Computed values

Formula	Space group	System	Theory	Remark	Result	expt.
Sn2TiO4	P42/mbc	-	r²SCAN+D3(BJ)-ATM	-	calculated smallest direct gap 1.245 eV	optical gap = 1.5 eV (roughly, the onset of the photovoltage, at an unstated temperature, by surface photovoltage spectroscopy, on a powder)
IrTeBr	P3m1, trigonal	-	PET-OMat-S (machine-learned potential)	doubtful: it includes the strain energy of another functional's geometry	energy of formation -0.30 eV per atom	-
ordered SnS0.5Se1.5	C2/m, monoclinic	C2/m atomic arrangement with 46% mixed pairs	SevenNet-l3i5+D3(BJ) (machine-learned potential)	-	highest zone-centre vibration of the computed cell 335.8 cm⁻¹; energy relative to the Cm order with 50% unlike pairs 0.433 meV/atom	-
L12 Ir3Ti	-	-	hybrid DFT (HSE06)	-	volume 14.1 Å³ per atom	volume = 14.21 Å³/atom (diffraction)
La2MgO4	Cmce, orthorhombic	-	DFT-PBEsol	-	calculated smallest direct gap 3.301 eV	-
VCrPt6	P4/mmm	-0.75% biaxial strain in the (001) plane	BEEF-vdW	-	net moment 0.50 μB per atom	-
MoW4Nb3	I4/mmm, tetragonal	I4/mmm atomic arrangement with 42% mixed pairs	PET-OMat-S (machine-learned potential)	-	energy relative to the P4/mmm order 0.260 meV/atom	-
In8Au2CaSr	Pmm2, orthorhombic	-	DFT (r2SCAN)	-	density 7.748 g/cm³; mean distance to the nearest neighbour 2.941 Å; lattice constant a 4.645 Å; lattice constant b 7.982 Å; lattice constant c 8.325 Å; mean distance from the Au site to its 9 nearest neighbours 3.055 Å	-